DFT results

PET-OMat-S+D3(BJ) (machine-learned potential) run on B-Nb2O5 (C2/c), -0.8% uniaxial strain along [010] finished: V/N = 12.3 A^3/atom [lab value: unstrained Nb2O5 (C2/c): volume = 11.91 Å³/atom (diffraction)]
PET-OMat-S (machine-learned potential) run on indium gallium aluminum nitride In₂GaAlN₄ (No. 156), at p = 3 GPa finished: V/N = 13.3 A^3/atom